At the PBEsol level, Au2AgGa2 in P-3m1 shows a density of states within about 0.2 eV of the Fermi level of 0.281 states/eV per atom.
According to rVV10, ThOHF in R-3m has a hole mass (harmonic mean over directions) of 1.315 m_e, a shear modulus (Hill average) of 21.53 GPa, a Young's modulus (Hill average) of 58.21 GPa, an elastic constant C11 of 211.7 GPa and an elastic constant C12 of 106.7 GPa.
At the PBEsol level, Al2TaC3 in P-3m1 (+2% biaxial strain in the (10-10) plane, other dimensions held) shows a density of states within about 0.2 eV of the Fermi level of 0.298 states/eV per atom, an energy relative to the unstrained cell of 13.20 meV/atom and a mean in-plane stress, positive in tension of 9.939 GPa.
At the PET-MAD-S 1.6 (machine-learned potential) level, TiGe3C4 in P3m1, trigonal shows a bulk modulus of 163 GPa.
According to HSE06, KNaZnS2 in C2/c, monoclinic has an energy of formation of -1.1 eV per atom.
At the PBEsol+SOC level, TiMnRhPb in F-43m, cubic shows a calculated band gap of 0.0 eV.
Experimentally, unstrained SiO2 (phase not stated) has a band gap of 9.0 eV (indirect). According to HISS, SiO2 (silica) in C2, monoclinic (-1.6% biaxial strain in the (010) plane) has a calculated band gap of 8.5 eV.
At the vdW-DF3-opt1 level, CaSr2Sb2 in P-3m1 shows a bulk modulus of 35 GPa.
According to r²SCAN+rVV10, PbCdTe2 in P3m1, trigonal has a lowest optical phonon at the zone centre (negative if imaginary) of 11.46 cm⁻¹.
In the lab, CuAlS2 (I-42d) shows a band gap of 3.5 eV (chalcopyrite, direct). At the LMBJ level, chalcopyrite copper aluminum disulfide in I-42d, tetragonal shows a calculated smallest direct gap of 2.496 eV.
In experiments on BN (P63/mmc), the highest zone-centre phonon is 1370 cm⁻¹ (hexagonal, Lorentz oscillator parameters from literature infrared data). At the r²SCAN+rVV10 level, h-BN in P63/mmc (remark: doubtful: the differences between the cells may be largely numerical noise or rounding; without LO-TO splitting) shows a top optical phonon of 1371 cm⁻¹.
At the WC level, NaLaSe2 in P-3m1, trigonal shows a volume of 29 Å³ per atom.
According to WC, V3Se in Pm-3n has a density of states within about 0.2 eV of the Fermi level of 0.640 states/eV per atom.
According to HSE06+BSE, YCuOS in P4/nmm, tetragonal (at 5 GPa) has a refractive index at 589 nm with excitons of 2.716.
At the HSE06 level, Y2AgSn in Amm2 shows a bulk modulus of 66 GPa.
According to MACE-MPA-0 (machine-learned potential), Na3Ag3Sb2 in R-3m, rhombohedral (+2% uniaxial strain along [0001], other dimensions held) has an energy relative to the unstrained cell of 1.939 meV/atom and a uniaxial stress, positive in tension of 1.123 GPa.
At the HSE06+D3(BJ) level, C2F6S in P21/m (at 2 GPa) shows a lowest optical phonon at the zone centre (negative if imaginary) of 29.23 cm⁻¹.
At the rVV10 level, CuC2N3 (copper(I) dicyanamide) in Cmcm, orthorhombic (+2% biaxial strain in the (001) plane) shows an energy relative to the unstrained cell of 0.919 meV/atom and a mean in-plane stress, positive in tension of 0.508 GPa.
According to HSE06, Ga3AlN3As in Pm has a density of states within about 0.4 eV of the Fermi level of 0.031 states/eV per atom.
According to PET-OMat-S (machine-learned potential), LaIn2BiTeS3 in Pm, monoclinic has an energy of formation of -0.8 eV per atom.
According to r2SCAN, Ba4PI5 in C2/m, monoclinic has a volume of 49 Å³ per atom.
At the GFN1-xTB (tight binding) level, GaAl3As3Bi in R3m, rhombohedral shows a bulk modulus of 48 GPa.
At the LDA level, CoNi2Ga3 in P4/mmm, tetragonal (at 8 GPa) shows a density of states within about 0.2 eV of the Fermi level of 0.528 states/eV per atom.
Measurements on unstrained ScCo2Sn (Fm-3m) find a volume of 14.81 Å³/atom (diffraction). According to HSE06, ScCo2Sn in Fm-3m, cubic (-1.5% biaxial strain in the (001) plane) (remark: doubtful) has a volume of 16 Å³ per atom.
At the PET-MAD-S 1.6 (machine-learned potential) level, cubic MgTi2O4 (remark: without LO-TO splitting) shows a top optical phonon of 615 cm⁻¹.
At the r2SCAN level, ordered Al0.5Ga1.5NP in P3m1, trigonal (remark: doubtful: differences from other cells or methods may come from unequal k-meshes, smearings or other settings; without LO-TO splitting) shows a top optical phonon of 650 cm⁻¹.
As measured, Ga2AlN3 (alloy, P63mc) has a band gap of 4.09 eV (film, photoluminescence peak). At the DD-RSH-CAM level, Ga2AlN3 in P3m1 (-1.5% uniaxial strain along [0001]) shows a calculated band gap of 4.3 eV.
According to PBEsol, L21 Co2FeSi (-3.6% uniaxial strain along [001]) has a lowest optical phonon at the zone centre (negative if imaginary) of 196.6 cm⁻¹.
At the r2SCAN level, CaSe (calcium selenide) in F-43m, cubic shows a mean lattice thermal conductivity at 300 K of 8.215 W/(m K) and a mean lattice thermal conductivity at 300 K with a single isotope of each element of 8.473 W/(m K).
At the r2SCAN level, ordered Cd0.125Zn0.875Te in P3m1, trigonal (remark: without LO-TO splitting) shows a top optical phonon of 200 cm⁻¹.
According to PBEsol+DMFT, BaSrCuO2Se in I4/mmm, tetragonal (+1% biaxial strain in the (001) plane) has a largest lasting moment of a d shell in the paramagnet of 0.013 μB, a largest instantaneous moment of a d shell of 0.314 μB and a mass enhancement of the quasiparticles of 1.001.
According to PBEsol, RuPt2 in Immm, orthorhombic has a volume of 14 Å³ per atom.